DFT results

formula & space group & case & functional & result & experiment \\
\hline
NaNCO & R3m & - & LDA & reciprocal of the direction-averaged inverse hole effective mass 2.101 m0 & - \\
rock-salt scandium monoarsenide & - & +1% biaxial strain in the (001) plane & GGA-PBEsol & density 4.943 g/cm3; mean nearest-neighbour distance 2.697 Å; min. As–1NN distance 2.697 Å; longest As–neighbour distance in the first coordination sphere 2.732 Å; (001) out-of-plane strain -0.294 % & - \\
delafossite ScCuO$_{2}$ & R$\bar{3}$m & at 7.5 GPa & GGA-PBEsol & average volume per atom 12.0 Å3/atom & ScCuO2 (R-3m) at ambient pressure: volume 12.75 Å³/atom (diffraction) \\
marcasite-type FeSe2 & Pnnm & +1.2% biaxial strain in the (100) plane & GGA-PBEsol & longest Fe–neighbour distance in the first coordination sphere 2.356 Å; (100) out-of-plane strain -0.750 % & - \\
cubic trilithium bismuthide & Fm$\bar{3}$m & - & PET-OMAD-S (machine-learned potential) & average volume per atom 18.4 Å3/atom & - \\
NbMoSiC & P-6m2 & - & r²SCAN & lowest optical-branch frequency at the BZ center (negative for an imaginary mode) 113.4 cm-1 & - \\
InAlN$_{2}$ & R3m & -0.5% biaxial strain in the (0001) plane & GGA-PBEsol & bulk modulus B$_{0}$ 167 GPa & - \\
B$_{2}$NP & Cm & +1.5% uniaxial strain along [010] & LDA & strain-induced change in total energy 3.282 meV atom⁻¹; longitudinal stress in uniaxial tension (+) or compression (−) 7.460 GPa & - \\